We ran HSE06 on CsK2Cd2Cl7 (I4/mmm) and found that its calculated least direct gap is 4.34 eV and its calculated band gap with spin-orbit coupling is 3.93 eV. We ran r2SCAN+rVV10 on GePO3F (P21/c) and found that its calculated least direct gap is 4.53 eV. We ran HSE06 on Li2BaU2S7 (I4/mmm, No. 139) and found that its calculated least direct gap is 2.04 eV. When Ca3Y2UN6 (C2/m) is calculated with HSE06, the calculated least direct gap is 2.83 eV, the calculated band gap with spin-orbit coupling is 2.71 eV and the calculated least direct gap with spin-orbit coupling is 2.79 eV. We ran HSE06 on RbKGeSeS2 (C2/m, No. 12) and found that its calculated least direct gap is 3.06 eV and its calculated band gap with spin-orbit coupling is 2.97 eV. We ran HSE06 on C28H28O2P2 (P-1, No. 2) and found that its calculated least direct gap is 5.06 eV and its calculated band gap with spin-orbit coupling is 5.06 eV. We ran r2SCAN on AuCrS2 (R3m, No. 160) and found that its calculated least direct gap is 1.44 eV and its calculated band gap with spin-orbit coupling is 1.01 eV. We ran GW (G0W0 from r2SCAN) on AgMgGaF6 (P-31c, No. 163) and found that its calculated least direct gap is 6.62 eV, its quasiparticle weight at valence top is 0.82, its quasiparticle weight at conduction bottom is 0.88, its calculated band gap with spin-orbit coupling is 6.53 eV and its calculated least direct gap with spin-orbit coupling is 6.53 eV. When Cr4Se3S3 (R3, No. 146) is calculated with HSE06, the calculated least direct gap is 1.25 eV. We ran HSE06 on C8H13BaCoNO10 (P-1) and found that its calculated least direct gap is 5.10 eV. When ZnCoF6 (P-31c, No. 163) is calculated with HSE06, the calculated least direct gap is 3.59 eV. We ran HSE06 on Na4Mg(SCN)6 (P-31c) and found that its calculated least direct gap is 5.46 eV and its calculated band gap with spin-orbit coupling is 5.40 eV. We ran r2SCAN+U on CaMgMnO4F (C2/c, No. 15) and found that its calculated least direct gap is 2.16 eV. When PbAl2O5 (Cmcm) is calculated with r2SCAN, the calculated least direct gap is 2.30 eV and the calculated band gap with spin-orbit coupling is 2.04 eV. We ran HSE06 on Sr3MnBr8 (C222, No. 21) and found that its calculated least direct gap is 4.94 eV. We ran HSE06 on Cs4HTeBr (I4mm, No. 107) and found that its calculated least direct gap is 2.76 eV, its calculated band gap with spin-orbit coupling is 2.52 eV and its calculated least direct gap with spin-orbit coupling is 2.52 eV. When C9H12N6O5 (P-1) is calculated with HSE06, the calculated least direct gap is 3.37 eV and the calculated band gap with spin-orbit coupling is 3.33 eV. When CuMnBr6 (P-1, No. 2) is calculated with HSE06, the calculated least direct gap is 0.37 eV. We ran HSE06 on CsK2PbCl5 (Immm, No. 71) and found that its calculated least direct gap is 4.09 eV, its calculated band gap with spin-orbit coupling is 3.29 eV and its calculated least direct gap with spin-orbit coupling is 3.38 eV. We ran GW (G0W0 from r2SCAN) on bismuth dioxide (C2/c, No. 15) and found that its calculated least direct gap is 2.62 eV, its quasiparticle weight at valence top is 0.74, its quasiparticle weight at conduction bottom is 0.77, its calculated band gap with spin-orbit coupling is 2.52 eV and its calculated least direct gap with spin-orbit coupling is 2.62 eV. In experiments on it, the band gap is 2.0 eV (powder) and the optical gap is 2.0 eV (at an unstated temperature). We ran HSE06 on NaCoTiSe3 (P21/m, No. 11) and found that its calculated least direct gap is 0.96 eV. We ran HSE06 on Pb2Bi2S5 (P-3m1, No. 164) and found that its calculated least direct gap is 1.27 eV, its calculated band gap with spin-orbit coupling is 0.69 eV and its calculated least direct gap with spin-orbit coupling is 0.69 eV. We ran HSE06 on Li3BrCl2 (Fdd2, No. 43) and found that its calculated least direct gap is 6.63 eV and its calculated band gap with spin-orbit coupling is 6.55 eV. We ran HSE06 on TlAgPu2Cl8 (P2/m, No. 10) and found that its calculated least direct gap is 3.43 eV.